Simulation summary

Crystal & Space group & System & Method & Remark & Result & measured \\
\hline
Pb2SeTe & P3m1 & - & PBEsol0 & - & calculated bandgap 1.98 eV & PbSe0.5Te0.5 (alloy, Fm-3m): band gap 0.3 eV (300 K, optical gap) \\
orthorhombic CaCO$_3$ & Pnma, orthorhombic & -1% strain applied along the [001] axis & PBE & doubtful & hole effective mass (harmonic mean over directions) 2.801 m_0 & - \\
rhombohedral TaCo$_3$ & R$\bar{3}$m, rhombohedral & +4.5% uniaxial deformation along [0001], cell otherwise fixed & PBE & - & calculated bandgap 0.00 eV & - \\
trigonal Zn$_2$NCl & P3m1, trigonal & (0001) in-plane biaxial strain of +2% & PBEsol0 & - & calculated bandgap 1.69 eV & unstrained Zn2NCl (Pna21): band gap 3.21 eV \\
tetragonal SnHfO$_2$S & P4/mmm, tetragonal & - & AM05 & - & V/N 16.9 Å^3/atom & - \\
tetragonal RuAl$_2$ & I4/mmm, tetragonal & +1% strain applied along the [100] axis & SevenNet-0 (machine-learned potential) & - & energy relative to the unstrained structure 0.417 meV per atom; longitudinal stress in uniaxial tension (+) or compression (−) 0.946 GPa & - \\
orthorhombic ZnSn$_3$O$_4$ & Pmm2, orthorhombic & - & PBE+D3(BJ) & - & hole effective mass (harmonic mean over directions) 0.678 m_0 & - \\
cubic ZnTe & - & (001) in-plane biaxial strain of +1.6% & PBE+D3(BJ) & - & calculated bandgap 1.16 eV & unstrained ZnTe (F-43m): band gap 2.26 eV (bulk) \\
rock-salt ScBi & - & - & PBEsol & without LO-TO splitting & maximum zone-center phonon frequency (no LO-TO splitting) 196 cm-1 & - \\
rhombohedral ScZnAlO$_4$ & R3m, rhombohedral & - & PBE & - & calculated direct band gap 3.561 eV & - \\
monoclinic Cu$_6$SeS$_5$ & Cm, monoclinic & - & LDA & - & electronic density of states near the Fermi level (within about 0.4 eV) 0.342 states/eV per atom & - \\
B1 SnC & - & - & LDA & - & V/N 13.2 Å^3/atom & - \\
tetragonal KLaInTaO$_6$ & P4mm, tetragonal & - & r²SCAN+rVV10 & doubtful & m$_e$* 0.46 m_0 & - \\
SiO2 & P6222 & +1% uniaxial strain along [0001] & TPSS & - & m$_e$* 0.54 m_0 & SiO2 (amorphous): electron mass 0.5 m_e (film, tunnelling effective mass, thermally grown thin oxide, Fowler-Nordheim tunnelling) \\
rhombohedral ordered Hf$_{0.5}$Zr$_{0.5}$O$_2$ & R$\bar{3}$m, rhombohedral & at 1.5 GPa & r2SCAN & - & min. optical phonon freq. at Γ (imag. as negative) 109.2 cm-1 & - \\
Mg2Sn3O8 & P63mc & - & PBE0 & - & calculated bandgap 4.31 eV & - \\